[MEAM (force field)] Cu in Fm-3m: V/N = 11.8 Å³/atom [measured: volume 11.83 Å³/atom (diffraction)]
[DFT (PBEsol)] ZnMg2O3 in I4/mmm, -1.6% equibiaxial strain in (001): V/N = 9.3 Å³/atom
[rev-vdW-DF2] CdSiAsF in P3m1: V/N = 20.5 Å³/atom
[MACE-MPA-0 (machine-learned potential)] Ir3CoZr4Sb4 in P-43m: V/N = 20.6 Å³/atom